1. BiSrLi (space group P63/mmc, hexagonal): SevenNet-l3i5+D3(BJ) (machine-learned potential) shear modulus (VRH average) 18.83 GPa, polycrystalline Young's modulus (Hill) 48.15 GPa, C11 74.78 GPa, C12 28.04 GPa, C13 26.07 GPa, C33 37.38 GPa
2. ZnCd2Se3 (space group I212121): DFT (LDA) calculated electronic band gap 0.00 eV; vs expt.: ZnCd2Se3 (alloy, P63mc): band gap = 1.99 eV (295 K, photoluminescence)